First-principles data

Compound & Space group & experiment & Theory & Result \\
\hline
Bi3RhNb11WO36 & P1 & - & r²SCAN & shear modulus G 60 GPa; E 143 GPa \\
ZnP2O6 & C2/c & ZnP2O6 (Cc): volume 13.17 Å³/atom (293 K, diffraction) & HSE06 & average volume per atom 12 A^3/atom \\